DFT results

## monoclinic Ge7Si5 [Pm]
MS-PBEl results
hole effective mass (harmonic mean over directions): 0.158 m_e

## cubic La2O7Pt2 [Fd-3m]
DFT-PBEsol results
ΔH_f: -1.99 eV atom⁻¹

## trigonal F2O6PtTe2 [P-3]
N12 results
mean density of states in a window of roughly ±0.4 eV centred on E_F: 0.422 states/eV per atom

## cubic Ag7Pb [Fm-3m]
DFT (LDA) results
bulk modulus K: 119 GPa

## C2Cl16Si6 [P-1], at 4.5 GPa
GAM results
electron effective mass: 1.02 m_e

## hematite (diiron trioxide)
DFT-r2SCAN results
ΔH_f: -1.54 eV atom⁻¹
measured: formation enthalpy -824.2 kJ/mol (haematite, 298.15 K)

## orthorhombic ordered Mg0.6Hg0.4Se0.4Te0.6 [Imm2]
MACE-MPA-0 (machine-learned potential) results
ΔH_f: -0.65 eV atom⁻¹

## La4NbAs2Te [P2/m], on the lattice of La4SbAs2Te
DFT-PBEsol results
bulk modulus K: 51 GPa

## rhombohedral FeLa2MnO6 [R-3]
SCAN results
net spin moment: 0.70 μB/atom

## cubic InLi2Ni [F-43m]
WC results
volume: 14.4 A^3/atom

## rhombohedral AgF6Rb [R-3]
r2SCAN+rVV10 results
hole effective mass (harmonic mean over directions): 5.057 m_e

## triclinic C4F4S3 [P-1]
HSE06+D3(BJ) results
remark: doubtful
electron effective mass: 3.05 m_e

## CaPbTe2 [P4/mmm], on the lattice of CaSnTe2
vdW-DF-cx results
remark: doubtful: the differences between the cells may be largely numerical noise or rounding
C44: 9.07 GPa

## LaIr2Ga2 [I4/mmm]
SCAN results
mean density of states in a window of roughly ±0.2 eV centred on E_F: 0.400 states/eV per atom

## trigonal Co6Ge4Pt [P3m1], +1.5% biaxial strain in the (0001) plane
DFT-r2SCAN results
mean density of states in a window of roughly ±0.4 eV centred on E_F: 0.700 states/eV per atom
spin polarisation in the vicinity of the Fermi level: -41.08 %
maximum atom-resolved spin moment: 1.941 μB

## TaCu [Pm-3m]
DFT-r2SCAN results
ΔH_f: 0.20 eV atom⁻¹

## rhombohedral MnO2Pd [R-3m]
PET-OMat-S (machine-learned potential) results
lowest zone-center optical phonon frequency (negative if imaginary): -203.4 cm-1

## tetragonal Mn3W5 [I4/mmm]
DFT-HSE06 results
mean density of states in a window of roughly ±0.2 eV centred on E_F: 0.598 states/eV per atom
spin polarisation in the vicinity of the Fermi level: 25.70 %
maximum atom-resolved spin moment: 3.559 μB

## BaMgYTaO6 [F-43m]
B1WC results
calculated direct gap E_g,dir: 4.425 eV

## orthorhombic AgCoCuSn [Pmmm], +4.5% shear strain between [010] and [100]
SG4 results
mean density of states in a window of roughly ±0.2 eV centred on E_F: 0.643 states/eV per atom
average Fermi velocity: 3.628 10⁵ m/s
total energy per atom referenced to zero strain: 8.759 meV atom⁻¹
τ: 4.335 GPa

## hexagonal CoSnZr [P-62m]
DFT-r2SCAN results
volume: 17.4 A^3/atom
measured: volume 17.48 Å³/atom (diffraction)

## tetragonal Al4Ir5Mn [P4/mmm]
DFT-PBEsol results
ΔH_f: -0.78 eV atom⁻¹

## ScNbO4 [P-4m2]
QSGW results
calculated band gap E_g: 4.00 eV
measured: ScNbO4 (P2/c): optical gap 4.8 eV (from a fit with excitons, not a Tauc plot, at room temperature, by diffuse reflectance, on a powder)

## monoclinic AgCu2O10S2 [C2/m], -3% uniaxial strain along [010]
DFT-r2SCAN results
longest center-to-vertex distance in the S coordination polyhedron: 1.496 Å
mean lateral strain ε_lat: 0.682 %

## tetragonal Al2IrMn2PtRu2 [P-4m2], on the lattice of Mn2IrCo2PtAl2
SevenNet-0 (machine-learned potential) results
bulk modulus K: 282 GPa

## monoclinic MnO6Sr2W [P21/c], +2.4% biaxial strain in the (100) plane
DFT-PBEsol results
remark: not the ground state; doubtful: the gap is so narrow that the bands may be inverted
hole effective mass (harmonic mean over directions): 0.745 m_e

## monoclinic Al2Co3NiPtTi3 [Cm]
DFT-r2SCAN results
volume: 13.3 A^3/atom

## rhombohedral ordered AlP0.2Sb0.8 [R3m]
r2SCAN+rVV10 results
hole effective mass (harmonic mean over directions): 0.229 m_e

## orthorhombic In2La [Cmmm]
SevenNet-l3i5 (machine-learned potential) results
bulk modulus K: 40 GPa

## monoclinic CoF4Pb [C2/m]
DFT-PBEsol results
remark: doubtful: two programs disagree under PBEsol
hole effective mass (harmonic mean over directions): 6.975 m_e

## CsCl-type plutonium selenide
HSEsol results
maximum atom-resolved spin moment: 5.690 μB

## CaLaGaSn [Amm2]
vdW-DF3-opt1 results
mean density of states in a window of roughly ±0.2 eV centred on E_F: 0.553 states/eV per atom
average Fermi velocity: 3.003 10⁵ m/s